Q: What does r²SCAN+SOC give for neutral antisite La on the Rh sublattice in Rh3La2Ge in R-3m (24-atom cell, from the pure elements) (remark: doubtful: it includes the strain energy of another functional's geometry)?
A: The defect formation energy is 3.07 eV.

Task: estimate the DFT (r2SCAN) result for IrRh2NiAl4 in R-3m.
Answer: lattice constant a 4.189 Å and lattice constant c 20.52 Å

Q: What does PET-MAD-S 1.6 (machine-learned potential) give for IrCaP in P213?
A: The lowest optical phonon at the zone centre (negative if imaginary) is 71.50 cm⁻¹.

Q: What does DFT-PBEsol give for a (100)-oriented film of TaVC2 (about 13 Å thick, with Cr for the outermost V)?
A: The density of states within about 0.2 eV of the Fermi level is 0.556 states/eV per atom.

Task: estimate the DFT-PBEsol result for Al substituting for Co in TiCoNi2 in P4/mmm (1 in 8).
Answer: lattice constant a 3.541 Å, lattice constant c 3.605 Å, mean distance from the doped site to its 12 nearest neighbours 2.556 Å and change in volume per atom 1.076 %

Task: estimate the mBEEF result for AgPt2 in P21/m.
Answer: density of states within about 0.4 eV of the Fermi level 0.959 states/eV per atom

Q: What does HSE06@PBE give for lithium sulfide(11-20) surface in P63/mmc (7.8 Å film)?
A: The computed band gap is 4.25 eV.

Q: What does hybrid DFT (HSE06) give for neutral antisite Ag on the Y sublattice in ZnCuAgY3Mg3 in P-6 (27-atom cell)?
A: The density of states within about 0.4 eV of the Fermi level is 0.636 states/eV per atom.

Q: What does optPBE-vdW give for the neutral N self-interstitial in Ti3GeN in Cmcm (30-atom cell, from the pure elements) (remark: doubtful: it includes the strain energy of another functional's geometry)?
A: The defect formation energy is 0.13 eV.

Task: estimate the rVV10 result for NiCO5 in P1 (remark: doubtful: the run may have ended in a false, metastable or unconverged electronic or spin state).
Answer: energy of formation -0.80 eV/atom

Task: estimate the DFT (r2SCAN) result for an In-on-Ag substitution in ordered Sr0.75Ca0.25Ag in P4/mmm (1 in 16).
Answer: density of states within about 0.4 eV of the Fermi level 0.660 states/eV per atom

Q: What does DFT (r2SCAN) give for Ba2P(001) surface in Fd-3m (13.1 Å film)?
A: The mean distance to the nearest neighbour is 3.149 Å, the distance between the film's outermost nuclei is 10.27 Å and the shortest distance between two atoms is 3.094 Å.

Q: What does PBEsol+D3(BJ) give for ZnBeTe2 in P3m1 (remark: doubtful: it includes the strain energy of another functional's geometry)?
A: The energy of formation is -0.26 eV/atom.

Q: What does MS-PBEl give for ordered In0.75Al0.25P(11-20) surface in R-3m (5.7 Å film)?
A: The computed band gap is 0.00 eV.
In the lab, In0.75Al0.25P (alloy, P63mc) shows a band gap of 2.05 eV (nanostructure, 300 K, cathodoluminescence).

Q: What does DFT-PBEsol give for ReBa3O6 in I4/m?
A: The volume is 16.3 Å³/atom.

Q: What does OFR2 give for a neutral Pt-on-Ag antisite in Pt2AgS3 in P-3m1 (36-atom cell, from the pure elements) (remark: doubtful: it includes the strain energy of another functional's geometry)?
A: The defect formation energy is 1.32 eV.

Task: estimate the DFT (LDA) result for an isolated sheet of titanium diselenide in R-3m (1 layer) (remark: doubtful).
Answer: work function 5.58 eV

Q: What does HISS give for SnZr2(101) surface in I4/mcm (6.6 Å film)?
A: The work function is 3.52 eV.

Task: estimate the DFT (r2SCAN) result for a neutral Si vacancy (site 2 of 8) in Pd3Pt4TiSi8 in Pm (32-atom cell, from the pure elements).
Answer: defect formation energy 0.90 eV

Task: estimate the hybrid DFT (HSE06) result for Fe substituting for Zn in wurtzite ZnTe in P63mc (1 in 18).
Answer: computed gap between filled and empty levels 1.378 eV, net spin moment of the cell 4 μB and largest spin moment on one atom 3.526 μB

Task: estimate the DFT (r2SCAN) result for neutral antisite Ni on the Pt sublattice in Ni2PtCo in P4/mmm (32-atom cell).
Answer: density of states within about 0.4 eV of the Fermi level 0.900 states/eV per atom, spin polarisation near the Fermi level -70.44 %, net spin moment of the cell 32.78 μB and largest spin moment on one atom 2.107 μB

Task: estimate the DFT-PBEsol result for W3Ta4Ti4 in C2/m.
Answer: volume 16.6 Å³/atom

Task: estimate the DFT (r2SCAN) result for Ca2SrO3(10-10) surface in P-3m1 (6.0 Å film).
Answer: surface energy 1.96 J/m2

Task: estimate the hybrid DFT (HSE06) result for YbSi3 in I4/mmm.
Answer: density of states within about 0.4 eV of the Fermi level 0.301 states/eV per atom

Q: What does MACE-MPA-0 (machine-learned potential) give for a neutral Mn vacancy in NiMnSrGe2 in I-4m2 (25-atom cell, from the pure elements)?
A: The defect formation energy is 0.44 eV.

Task: estimate the vdW-DF2 result for CrTiWN3 in P3m1.
Answer: density of states within about 0.4 eV of the Fermi level 0.559 states/eV per atom

Task: estimate the DFT (r2SCAN) result for ordered Ga2SiSe0.5S0.5 in I-4.
Answer: energy of formation -0.32 eV/atom

Task: estimate the r²SCAN+rVV10 result for Zn3Zr2Hf(110) surface in P4/mmm (11.6 Å film).
Answer: computed band gap 0.00 eV

Task: estimate the hybrid DFT (HSE06) result for Fe substituting for Al in HfZrInAl in P4mm (1 in 8).
Answer: density of states within about 0.4 eV of the Fermi level 0.548 states/eV per atom, spin polarisation near the Fermi level 4.73 % and largest spin moment on one atom 3.128 μB

Q: What does B1WC give for a Mn-on-Cu substitution in stannite-type SnCdCu2Te4 (10% Mn)?
A: The net spin moment of the cell is 4.002 μB and the largest spin moment on one atom is 4.345 μB.

Task: estimate the rev-vdW-DF2 result for ordered NpOI0.25Br0.75 in I4mm.
Answer: largest spin moment on one atom 3.909 μB

Task: estimate the HSE12s result for Ti3Ge(100) surface in Cmcm (9.0 Å film) (remark: doubtful: it includes the strain energy of another functional's geometry).
Answer: surface energy 2.54 J/m2